First-principles data

We ran r2SCAN shifted to the HSE06 gap on beta-F3Y and found that its static refractive index n(0) is 1.56, its high-frequency relative permittivity is 2.45, its refractive index at 589 nm is 1.57, its long-wavelength birefringence is 0.036, its refractive-index anisotropy at 589 nm is 0.036 and its Abbe's number is 100. In the lab, it shows a refractive index of 1.46 (at 2500 nm) and an electronic permittivity of 2.289 (along a, 295 K, polarized infrared reflectance).
When Ba2BiS6Ta in C2/m, no. 12 is calculated with r2SCAN+rVV10 shifted to the HSE06 gap, the static refractive index n(0) is 3.16, the high-frequency relative permittivity is 10.0, the refractive index at 589 nm is 4.29, the long-wavelength birefringence is 0.089, the refractive-index anisotropy at 589 nm is 0.716 and the threshold energy for direct absorption of 1 per micrometer is 1.69 eV.
When AgRhSe2 in C2/m is calculated with r2SCAN shifted to the HSE06 gap, the static refractive index n(0) is 4.01, the high-frequency relative permittivity is 16.0, the refractive index at 589 nm is 4.30, the long-wavelength birefringence is 0.293, the refractive-index anisotropy at 589 nm is 1.615 and the threshold energy for direct absorption of 1 per micrometer is 1.22 eV.
When TlScP2S6 in Fdd2 is calculated with r2SCAN+rVV10 shifted to the HSE06 gap, the static refractive index n(0) is 2.26, the high-frequency relative permittivity is 5.12, the refractive index at 589 nm is 2.39, the long-wavelength birefringence is 0.146, the refractive-index anisotropy at 589 nm is 0.178 and the Abbe's number is 13.
When CdCl2FK in P21/m, no. 11 is calculated with r2SCAN+rVV10 shifted to the HSE06 gap, the static refractive index n(0) is 1.68, the high-frequency relative permittivity is 2.82, the refractive index at 589 nm is 1.70, the long-wavelength birefringence is 0.060, the refractive-index anisotropy at 589 nm is 0.066 and the Abbe's number is 43.
When PdU2S4 in Fdd2 is calculated with r2SCAN shifted to the HSE06 gap, the static refractive index n(0) is 3.58, the high-frequency relative permittivity is 12.8, the refractive index at 589 nm is 3.39, the long-wavelength birefringence is 0.651, the refractive-index anisotropy at 589 nm is 0.483 and the threshold energy for direct absorption of 1 per micrometer is 1.11 eV.
We ran r2SCAN+U shifted to the HSE06 gap on Bi5FeTi3O15 in Cm and found that its static refractive index n(0) is 2.34, its high-frequency relative permittivity is 5.48, its refractive index at 589 nm is 2.43, its long-wavelength birefringence is 0.051, its refractive-index anisotropy at 589 nm is 0.064 and its Abbe's number is 22.
We ran r2SCAN+U+rVV10 shifted to the HSE06 gap on Cl5MoTl in P-1, no. 2 and found that its static refractive index n(0) is 2.21, its high-frequency relative permittivity is 4.89, its refractive index at 589 nm is 2.33, its long-wavelength birefringence is 0.207, its refractive-index anisotropy at 589 nm is 0.353 and its threshold energy for direct absorption of 1 per micrometer is 1.65 eV.
When V2O(PO4)2 in Pnma is calculated with r2SCAN+U shifted to the HSE06 gap, the static refractive index n(0) is 2.00, the high-frequency relative permittivity is 3.99, the refractive index at 589 nm is 2.14, the long-wavelength birefringence is 0.188, the refractive-index anisotropy at 589 nm is 0.243 and the threshold energy for direct absorption of 1 per micrometer is 2.59 eV.
When Ga2P2Sr in P63/mmc, no. 194 is calculated with r2SCAN shifted to the HSE06 gap, the static refractive index n(0) is 3.19, the high-frequency relative permittivity is 10.2, the refractive index at 589 nm is 3.70, the long-wavelength birefringence is 0.134, the refractive-index anisotropy at 589 nm is 0.284 and the threshold energy for direct absorption of 1 per micrometer is 1.44 eV.
When Cs3F6Ho in C2/m, no. 12 is calculated with r2SCAN shifted to the HSE06 gap, the static refractive index n(0) is 1.48, the high-frequency relative permittivity is 2.18, the refractive index at 589 nm is 1.48, the long-wavelength birefringence is 0.001, the refractive-index anisotropy at 589 nm is 0.001 and the Abbe's number is 84.
We ran r2SCAN shifted to the HSE06 gap on AgO4SeTl in I-4, no. 82 and found that its static refractive index n(0) is 1.92, its high-frequency relative permittivity is 3.69, its refractive index at 589 nm is 1.98, its long-wavelength birefringence is 0.072, its refractive-index anisotropy at 589 nm is 0.087 and its Abbe's number is 21.
When CaCl2H2Yb in P4mm, no. 99 is calculated with r2SCAN shifted to the HSE06 gap, the static refractive index n(0) is 1.96, the high-frequency relative permittivity is 3.84, the refractive index at 589 nm is 2.04, the long-wavelength birefringence is 0.035, the refractive-index anisotropy at 589 nm is 0.055 and the threshold energy for direct absorption of 1 per micrometer is 2.67 eV.
When H8Li6Ni in Fm-3m, no. 225 is calculated with r2SCAN shifted to the HSE06 gap, the static refractive index n(0) is 2.09, the high-frequency relative permittivity is 4.37, the refractive index at 589 nm is 2.34, the threshold energy for direct absorption of 1 per micrometer is 2.34 eV, the theoretical absorption onset relative to the band gap is 0.64 eV and the threshold energy for direct absorption of 10 per micrometer is 2.79 eV.
When InGeF5 in C2/m is calculated with r2SCAN+rVV10 shifted to the HSE06 gap, the static refractive index n(0) is 1.64, the high-frequency relative permittivity is 2.69, the refractive index at 589 nm is 1.67, the long-wavelength birefringence is 0.050, the refractive-index anisotropy at 589 nm is 0.046 and the Abbe's number is 31.
When AlCa5NbO25Si5Ti3 in P-1, no. 2 is calculated with r2SCAN shifted to the HSE06 gap, the static refractive index n(0) is 1.90, the high-frequency relative permittivity is 3.59, the refractive index at 589 nm is 1.94, the long-wavelength birefringence is 0.132, the refractive-index anisotropy at 589 nm is 0.151 and the Abbe's number is 31.
We ran r2SCAN+rVV10 shifted to the HSE06 gap on La2NaPaS6 in R3, no. 146 and found that its static refractive index n(0) is 2.33, its high-frequency relative permittivity is 5.41, its refractive index at 589 nm is 2.46, its long-wavelength birefringence is 0.033, its refractive-index anisotropy at 589 nm is 0.033 and its Abbe's number is 13.
When Cl6InTl2Y in R3, no. 146 is calculated with r2SCAN+rVV10 shifted to the HSE06 gap, the static refractive index n(0) is 1.98, the high-frequency relative permittivity is 3.91, the refractive index at 589 nm is 2.05, the long-wavelength birefringence is 0.002, the refractive-index anisotropy at 589 nm is 0.017 and the Abbe's number is 18.
We ran r2SCAN shifted to the HSE06 gap on AgBaO6Se2 in C2/c, no. 15 and found that its static refractive index n(0) is 2.26, its high-frequency relative permittivity is 5.10, its refractive index at 589 nm is 2.06, its long-wavelength birefringence is 0.444, its refractive-index anisotropy at 589 nm is 0.428 and its threshold energy for direct absorption of 1 per micrometer is 1.49 eV.
We ran r2SCAN shifted to the HSE06 gap on Mg3Al2Si3O12 in Ia-3d and found that its static refractive index n(0) is 1.68, its high-frequency relative permittivity is 2.81, its refractive index at 589 nm is 1.69, its Abbe's number is 84, its threshold energy for direct absorption of 1 per micrometer is 7.71 eV and its theoretical absorption onset relative to the band gap is 0.65 eV. In the lab, it shows a refractive index of 1.72 (pyrope garnet, at 589 nm).
We ran r2SCAN+U shifted to the HSE06 gap on AlFeO6Y2 in P21/c, no. 14 and found that its static refractive index n(0) is 2.02, its high-frequency relative permittivity is 4.09, its refractive index at 589 nm is 2.07, its long-wavelength birefringence is 0.031, its refractive-index anisotropy at 589 nm is 0.035 and its Abbe's number is 29.
We ran r2SCAN+rVV10 shifted to the HSE06 gap on Br5K2NORu in Pnma, no. 62 and found that its static refractive index n(0) is 1.99, its high-frequency relative permittivity is 3.97, its refractive index at 589 nm is 2.08, its long-wavelength birefringence is 0.118, its refractive-index anisotropy at 589 nm is 0.144 and its Abbe's number is 14.
We ran r2SCAN shifted to the HSE06 gap on tetragonal PbTiO3 in P4mm and found that its static refractive index n(0) is 2.37, its high-frequency relative permittivity is 5.61, its refractive index at 589 nm is 2.46, its long-wavelength birefringence is 0.023, its refractive-index anisotropy at 589 nm is 0.014 and its Abbe's number is 21. As measured, PbTiO3 (P4mm) has a refractive index of 2.668 (ceramic, at 633 nm) and an electronic permittivity of 7 (300 K).
We ran r2SCAN shifted to the HSE06 gap+SOC on Cl2I3Na2Rb3 in I4/mmm, no. 139 and found that its static refractive index n(0) is 1.66, its high-frequency relative permittivity is 2.74, its refractive index at 589 nm is 1.69, its long-wavelength birefringence is 0.006, its refractive-index anisotropy at 589 nm is 0.006 and its Abbe's number is 28.